Computed values

Within DFT (PBEsol), B2 CoTi [Pm-3m] is found to have a bulk modulus of 180 GPa. Experimentally, it has a bulk modulus of 154 GPa.